HSE06 hybrid DFT predicts that Nb$_\text{Cd}$ in wurtzite CdSe (25% Nb doping) (remark: doubtful: the moment doesn't fit the electron count, so bands are partly filled on this k-mesh) has a theoretical widest gap near the Fermi level of 0.765 eV, a theoretical gap between filled and empty levels of 0.000 eV, a net spin moment of the cell of 2.25 μB and a largest spin moment on one atom of 1.612 μB. When undoped CdSe (α, P63mc) is measured, the band gap is 1.74 eV (298 K).
revPBE0 predicts that Pb$_\text{Ag}$ in AgCo$_2$GaF$_8$ (Cmmm, #65) (1 out of 4) (remark: not the ground state) has a theoretical widest gap near the Fermi level of 3.948 eV, a theoretical gap between filled and empty levels of 0.157 eV, a net spin moment of the cell of 23 μB and a largest spin moment on one atom of 2.678 μB.
RS-DDH predicts that Sc$_\text{Y}$ in YGaAl$_6$N$_8$ (P$\bar{4}$2m, #111) (1 out of 4) has a theoretical widest gap near the Fermi level of 4.343 eV and a theoretical gap between filled and empty levels of 4.343 eV.
HSE12s predicts that In$_\text{Tl}$ in Rb$_2$NaTlF$_6$ (Fm$\bar{3}$m, #225) (1 out of 4) has a theoretical widest gap near the Fermi level of 6.434 eV and a theoretical gap between filled and empty levels of 6.434 eV.
HISS gives kesterite-type Cu$_2$ZnSnSe$_4$ (remark: doubtful) a theoretical widest gap near the Fermi level of 1.413 eV. Experimentally, it has a band gap of 0.95 eV (tetragonal (kesterite or stannite), 300 K, spectroscopic ellipsometry).
HSE12 predicts that Zn8S7Se (P-4m2) has a theoretical widest gap near the Fermi level of 3.466 eV and a theoretical gap between filled and empty levels of 3.466 eV.
DFT (PBEsol) gives a neutral Li interstitial in KMgH9C2O10 (P-1) (46-atom cell) a theoretical widest gap near the Fermi level of 3.319 eV and a theoretical gap between filled and empty levels of 0.886 eV.
DD-r2SCANH predicts that Nb$_\text{Ta}$ in Tl$_3$TaS$_4$ (I$\bar{4}$3m, #217) (1 out of 4) has a theoretical widest gap near the Fermi level of 3.604 eV and a theoretical gap between filled and empty levels of 3.604 eV. As measured, undoped Tl3TaS4 (I-43m) has an optical gap of 2.6 eV (optical transmittance edge).
HSE06 hybrid DFT predicts that PtAgO2 (P2/m) has a theoretical widest gap near the Fermi level of 1.579 eV and a theoretical gap between filled and empty levels of 1.579 eV.
HSE06 hybrid DFT predicts that Te substituting for Cd in stannite Cu2CdSnS4 (I-42m) (1 in 4) has a theoretical widest gap near the Fermi level of 0.936 eV and a theoretical gap between filled and empty levels of 0.936 eV. Experiment gives undoped Cu2CdSnS4 (tetragonal, I-42m) a band gap of 1.39 eV.
HSEsol predicts that V$_\text{S}^{×}$ (2-fold site) in In$_2$Ga$_3$P$_3$S$_3$ (Pm, #6) (33 atoms per supercell) has a theoretical widest gap near the Fermi level of 1.458 eV and a theoretical gap between filled and empty levels of 1.458 eV.
M06-SX gives As$_\text{Te}$ in Ag$_2$TeI$_4$ (I4/m, #87) (1 out of 4) a theoretical widest gap near the Fermi level of 1.710 eV, a theoretical gap between filled and empty levels of 1.710 eV, a net spin moment of the cell of 1 μB and a largest spin moment on one atom of 0.441 μB.
HSE06 hybrid DFT predicts that HfSn3O8 (Immm) has a theoretical widest gap near the Fermi level of 3.490 eV and a theoretical gap between filled and empty levels of 3.490 eV.
r2SCAN0 predicts that S substituting for Se in Ba2Ag2SeTeF2 (P4mm) (1 in 4) has a theoretical widest gap near the Fermi level of 3.216 eV and a theoretical gap between filled and empty levels of 3.216 eV.
HSE12 predicts that In$_\text{Pb}$ in Tl$_2$Pb$_2$Se$_3$ (P$\bar{1}$, #2) (1 out of 8) has a theoretical widest gap near the Fermi level of 0.292 eV, a theoretical gap between filled and empty levels of 0.060 eV and a largest spin moment on one atom of 0.191 μB.
r2SCAN meta-GGA gives K2PbSSe (P-1) a theoretical widest gap near the Fermi level of 1.496 eV and a theoretical gap between filled and empty levels of 1.496 eV.